* MgCdZn3Se5 (space group R3m): MACE-MPA-0+D3(BJ) (machine-learned potential) volume 24.6 Å³ per atom
* monoclinic chromium thiophosphate (space group C2/m, No. 12), (001) biaxial strain, ε = -1.5%: LDA magnetic moment 0.50 μB per atom
* monoclinic Ga$_3$AlO$_6$ (space group Cm, No. 8), (001) biaxial strain, ε = -1%: PBEsol volume 10.1 Å³ per atom
* Ti4In2CO (space group P-3m1): MACE-MPA-0 (machine-learned potential) lowest optical phonon at the zone centre (negative if imaginary) 60.15 cm⁻¹
* RhCuAl (space group P3m1): MACE-MPA-0 (machine-learned potential) elastic constant C44 53.23 GPa
* cubic PbBiO$_3$ (space group Pm-3m, No. 221): PBEsol volume 16.1 Å³ per atom
* trigonal Al$_4$Se$_3$S (space group P3m1, No. 156): PBE+D3 (remark: without LO-TO splitting) highest zone-center phonon 466 cm⁻¹
* monoclinic Pt$_2$Al$_9$ (space group P2$_1$/c, No. 14): PET-OMat-S (machine-learned potential) lowest optical phonon at the zone centre (negative if imaginary) -26.96 cm⁻¹
* rhombohedral Mg$_2$Zn$_5$O$_7$ (space group R3m, No. 160), under an applied pressure of 4 GPa: PBEsol volume 11.5 Å³ per atom
* triclinic Sn$_5$Si$_3$ (space group P1, No. 1): PBEsol volume 25.6 Å³ per atom
* NbWS2Te2 (space group P-6m2), +5.4% shear strain between [11-20] and [1-100]: PBE+D3(BJ) mean distance to the nearest neighbour 2.585 Å, shortest distance from S to its first shell of neighbours 2.464 Å, longest distance from S to its first shell of neighbours 2.506 Å
* tetragonal Pt$_2$GeSi (space group P4/mmm, No. 123): PBE formation energy -0.23 eV per atom
* orthorhombic iron monoboride (space group Pnma, No. 62): PBEsol volume 7.7 Å³ per atom; vs measured: volume = 8.23 Å³/atom (300 K, diffraction)
* orthorhombic CaMgAsI (space group Pmm2, No. 25), (001) biaxial strain, ε = +0.5%: MACE-MPA-0 (machine-learned potential) energy relative to the unstrained cell 0.184 meV/atom, mean in-plane stress, positive in tension 0.159 GPa
* hexagonal Co$_5$Cu$_3$ (space group P-6m2, No. 187), (0001) plane strained biaxially by +2.4%, remaining dimensions unchanged: SevenNet-l3i5 (machine-learned potential) energy relative to the unstrained cell 16.52 meV/atom, mean in-plane stress, positive in tension 9.522 GPa
* NbFe6Si6 (space group P6/mmm), on the lattice of NbFe6Ge6: PBEsol magnetic moment 0.60 μB per atom
* orthorhombic sodium iron trifluoride (space group Cmcm, No. 63), ferromagnetic: PBE0 largest spin moment on one atom 3.505 μB; vs measured: NaFeF3 (Pnma): ordered moment = 4.242 μB (for Fe, powder neutron diffraction)
* SnSiGe2 (space group Pm), +4.5% shear strain between [001] and [010]: HSE06 calculated band gap 0.36 eV
* orthorhombic PdPtOTe (space group Pmm2, No. 25): PBEsol (remark: doubtful) density of states within about 0.2 eV of the Fermi level 0.177 states/eV per atom
* TaRuO4 (space group Cmmm), on the lattice of TaNbO4: PBE mean distance to the nearest neighbour 2.034 Å, mean distance from the Ru site to its 6 nearest neighbours 2.088 Å
* In2Ga3AlN6 (space group Cm), -1.5% biaxial strain in the (001) plane: PBEsol hole mass (harmonic mean over directions) 0.366 m_e, energy relative to the unstrained cell 5.420 meV/atom, mean in-plane stress, positive in tension -4.585 GPa
* trigonal Al$_4$TeSe$_2$S (space group P3m1, No. 156), (0001) biaxial strain, ε = -0.75%: LDA energy relative to the unstrained cell 0.972 meV/atom, mean in-plane stress, positive in tension -0.877 GPa
* GaAl2As3 (space group I-4m2): PBEsol volume 22.9 Å³ per atom
* Pb7C3Ge4 (space group R3m): PET-MAD-S 1.6 (machine-learned potential) shear modulus (Hill average) 23.76 GPa, Young's modulus (Hill average) 62.18 GPa, elastic constant C11 84.63 GPa, elastic constant C12 33.89 GPa, elastic constant C13 38.03 GPa, elastic constant C33 99.86 GPa
* cubic RbO$_4$I (space group F-43m, No. 216): PBEsol calculated band gap 2.03 eV
* monoclinic Rb$_6$TiCrO$_7$ (space group Pc, No. 7): PBE+U largest spin moment on one atom 1.950 μB
* orthorhombic RuCoNi$_2$Al$_5$ (space group Pmm2, No. 25), under an applied pressure of 4 GPa: PBEsol volume 14.3 Å³ per atom
* trigonal SrGeMoO$_6$ (space group P312, No. 149), (11-20) biaxial strain, ε = -0.75%: PBE (remark: doubtful) hole mass (harmonic mean over directions) 2.580 m_e
* L10 NiCu: PBE mean Fermi velocity 2.716 10⁵ m/s
* orthorhombic Fe$_2$Pt$_3$MnNi$_2$ (space group Pmm2, No. 25): SevenNet-0 (machine-learned potential) (remark: not the ground state) formation energy -0.11 eV per atom
* wurtzite GeC (space group P63mc), started as wurtzite: PBEsol shear modulus (Hill average) 153.5 GPa, Young's modulus (Hill average) 361.0 GPa, energy relative to the P3m1 structure 2.40 meV/atom, Poisson's ratio (Hill average) 0.176, Vickers hardness (empirical estimate) 23.17 GPa
* trigonal Ta$_5$W$_5$N$_{12}$ (space group P321, No. 150): MACE-MPA-0 (machine-learned potential) shear modulus (Hill average) 99.81 GPa, Young's modulus (Hill average) 264.6 GPa, elastic constant C11 400.1 GPa, elastic constant C12 200.8 GPa, elastic constant C13 180.0 GPa, elastic constant C33 359.1 GPa